With DFT-PBE, we obtain for ordered In1.5Al0.5O3 (#146) ([0001] axis strained uniaxially by -0.8%) a lattice parameter a of 5.394 Å, a lattice constant c of 14.13 Å, a volumetric mass density of 6.538 g/cm³, a ⟨dNN⟩ of 2.016 Å, a shortest bond length from Al to its first coordination sphere of 1.937 Å and a first-shell Al bond distance (max.) of 2.004 Å. With DFT-PBE, we obtain for norsethite BaC2MgO6 (#167) a lattice parameter a of 5.056 Å, a lattice constant c of 34.37 Å, a volumetric mass density of 3.688 g/cm³, a ⟨dNN⟩ of 1.525 Å, a shortest bond length from O to its first coordination sphere of 1.298 Å and a first-shell O bond distance (max.) of 1.298 Å. When it is measured, a = 5.021, c = 33.581 Å (single crystal, 293 K, single-crystal X-ray diffraction). When BaC2MgO6 (norsethite, R32) is measured, the density is 3.838 g/cm³ (powder, X-ray density). Calculations on a sheet of SnSc2Te4 with DFT-PBE yield a lattice parameter a of 4.256 Å, a ⟨dNN⟩ of 2.971 Å and a separation of the outermost nuclei along the surface normal of 10.68 Å. Calculations on STeW (#187) with PBE+D3(BJ) yield a lattice parameter a of 3.312 Å, a lattice constant c of 12.97 Å, a volumetric mass density of 9.258 g/cm³, a ⟨dNN⟩ of 2.572 Å, a shortest bond length from Te to its first coordination sphere of 2.701 Å and a first-shell Te bond distance (max.) of 2.701 Å. Calculations on ordered MoS1.5Te0.5 (#44) ([100] axis strained uniaxially by -0.8%) with PBE+D3(BJ) yield a lattice parameter a of 3.203 Å, a cell parameter along the b axis of 25.69 Å, a lattice constant c of 5.562 Å, a volumetric mass density of 6.033 g/cm³, a ⟨dNN⟩ of 2.450 Å and a shortest bond length from S to its first coordination sphere of 2.386 Å. With DFT-PBE, we obtain for RuCoNi2 (Cc) a lattice parameter a of 5.118 Å, a cell parameter along the b axis of 8.892 Å, a lattice constant c of 4.816 Å, a volumetric mass density of 9.827 g/cm³, a ⟨dNN⟩ of 2.502 Å and an interaxial angle β in the conventional cell of 121.2 °. Calculations on ordered Ga0.5Al0.5P (#160) (ordered R3m structure with 50% unlike-atom pairs) with DFT-PBE yield a lattice parameter a of 3.894 Å, a lattice constant c of 76.26 Å, a volumetric mass density of 3.157 g/cm³ and a ⟨dNN⟩ of 2.382 Å. Calculations on ordered AlAs0.5Sb0.5 (#160) with DFT (r2SCAN) yield a lattice parameter a of 4.192 Å, a lattice constant c of 20.59 Å, a volumetric mass density of 3.983 g/cm³, a ⟨dNN⟩ of 2.519 Å, a shortest bond length from Al to its first coordination sphere of 2.464 Å and a first-shell Al bond distance (max.) of 2.667 Å. With DFT-PBE, we obtain for 4H-Ge (#194) (-3% equibiaxial strain in (0001)) a lattice parameter a of 3.951 Å, a lattice constant c of 13.49 Å, a volumetric mass density of 5.291 g/cm³, a ⟨dNN⟩ of 2.445 Å, a shortest bond length from Ge to its first coordination sphere of 2.445 Å and a first-shell Ge bond distance (max.) of 2.502 Å. Experiment gives unstrained Ge (4-layer polytype, P63/mmc) a = 3.99, c = 13.107 Å (powder X-ray diffraction refinement). Experiment gives unstrained Ge (Fd-3m) a density of 5.323 g/cm³ (at STP). With DFT-PBEsol, we obtain for CoFe4Ni2Pd (#38) (+1.5% equibiaxial strain in (001)) a lattice parameter a of 4.198 Å, a cell parameter along the b axis of 5.145 Å, a lattice constant c of 8.641 Å, a volumetric mass density of 9.006 g/cm³, a ⟨dNN⟩ of 2.483 Å and a shortest bond length from Fe to its first coordination sphere of 2.473 Å. Calculations on CuP3Sn4 (#187) (under an applied pressure of 1 GPa) with DFT (r2SCAN) yield a lattice parameter a of 4.861 Å, a lattice constant c of 8.375 Å, a volumetric mass density of 6.117 g/cm³, a ⟨dNN⟩ of 2.610 Å and an average first-shell bond length around the Sn site of 3.056 Å. With DFT-PBE, we obtain for GeAs2STe3 (Imm2) (at 3 GPa) a lattice parameter a of 5.614 Å, a cell parameter along the b axis of 5.632 Å, a lattice constant c of 11.48 Å, a volumetric mass density of 5.833 g/cm³, a ⟨dNN⟩ of 2.568 Å and a shortest bond length from S to its first coordination sphere of 2.346 Å. Calculations on NiSi (#59) ([010] axis strained uniaxially by -1.2%) with DFT-PBEsol yield a lattice parameter a of 3.000 Å, a cell parameter along the b axis of 3.214 Å, a lattice constant c of 4.689 Å, a volumetric mass density of 6.375 g/cm³, a ⟨dNN⟩ of 2.342 Å and a shortest bond length from Ni to its first coordination sphere of 2.342 Å. Experimentally, NiSi (Pmmn) has a = 3.021 Å (synchrotron powder XRD, on the paper's own axes). Experimentally, unstrained NiSi (B31 (MnP type), Pnma) has a density of 5.86 g/cm³. Calculations on HfSeTe (#156) ([11-20] axis strained uniaxially by +3%) with PBE+D3(BJ) yield a lattice parameter a of 3.796 Å, a lattice constant c of 19.04 Å, a volumetric mass density of 7.936 g/cm³, a ⟨dNN⟩ of 2.751 Å, a shortest bond length from Hf to its first coordination sphere of 2.655 Å and a first-shell Hf bond distance (max.) of 2.894 Å. With DFT-PBEsol, we obtain for Bi-IV (+1% equibiaxial strain in (100)) a lattice parameter a of 11.20 Å, a cell parameter along the b axis of 6.730 Å, a lattice constant c of 6.598 Å, a volumetric mass density of 11.16 g/cm³, a ⟨dNN⟩ of 3.299 Å and a shortest bond length from Bi to its first coordination sphere of 3.260 Å. When Bi (Cmce) is measured, a = 4.53, c = 4.87 Å (film, 1 layer, 295 K, STM, on the paper's own axes). When unstrained Bi (rhombohedral, R-3m) is measured, the density is 9.78 g/cm³ (293 K). With r2SCAN+D3(BJ), we obtain for α-BeCl2 a lattice parameter a of 5.178 Å, a cell parameter along the b axis of 9.737 Å, a lattice constant c of 5.203 Å, a volumetric mass density of 2.023 g/cm³, a ⟨dNN⟩ of 2.025 Å and a shortest bond length from Cl to its first coordination sphere of 2.025 Å. In experiments on it, a = 5.285, b = 9.807, c = 5.227 Å (diffraction, on the paper's own axes) and the density is 1.899 g/cm³ (orthorhombic, 298 K). Calculations on B2FMnO4 (#145) with PBE+U yield a lattice parameter a of 6.852 Å and a lattice constant c of 6.342 Å. Calculations on CoMo (#166) (+1.5% equibiaxial strain in (0001)) with DFT-PBE yield a lattice parameter a of 2.714 Å, a lattice constant c of 12.88 Å, a volumetric mass density of 9.396 g/cm³, a ⟨dNN⟩ of 2.657 Å, a shortest bond length from Mo to its first coordination sphere of 2.657 Å and a first-shell Mo bond distance (max.) of 2.714 Å. Calculations on GeMg3O4 (#8) with rev-vdW-DF2 yield a lattice parameter a of 4.284 Å, a cell parameter along the b axis of 4.220 Å, a lattice constant c of 9.796 Å, a volumetric mass density of 4.005 g/cm³, a ⟨dNN⟩ of 2.019 Å and an interaxial angle β in the conventional cell of 101.2 °. Calculations on GeO4Ti (#115) with rev-vdW-DF2 yield a lattice parameter a of 3.314 Å, a lattice constant c of 5.426 Å, a volumetric mass density of 5.141 g/cm³ and a ⟨dNN⟩ of 1.861 Å. Calculations on InGaO3 (R32) with DFT-PBE yield a lattice parameter a of 5.345 Å, a lattice constant c of 14.12 Å, a volumetric mass density of 6.631 g/cm³ and a ⟨dNN⟩ of 2.057 Å. With DFT-PBE, we obtain for ordered Mg0.125Cd0.875Se0.375Te0.625 (#8) ([010] axis strained uniaxially by +0.5%) a lattice parameter a of 14.88 Å, a cell parameter along the b axis of 9.151 Å, a lattice constant c of 7.877 Å, a volumetric mass density of 5.221 g/cm³, a ⟨dNN⟩ of 2.748 Å and a shortest bond length from Mg to its first coordination sphere of 2.666 Å. With DFT-PBEsol, we obtain for Zn2In2O5 (P63/mmc) a lattice parameter a of 3.435 Å, a lattice constant c of 22.79 Å, a volumetric mass density of 6.281 g/cm³, a ⟨dNN⟩ of 2.015 Å, a shortest bond length from O to its first coordination sphere of 1.958 Å and a first-shell O bond distance (max.) of 2.182 Å. As measured, it has a = 3.376, c = 23.15 Å ((1,2)-type). Calculations on FLi4O4V (#9) with PBE+U yield a lattice parameter a of 6.034 Å, a cell parameter along the b axis of 8.554 Å, a lattice constant c of 8.921 Å and an interaxial angle β in the conventional cell of 90.40 °.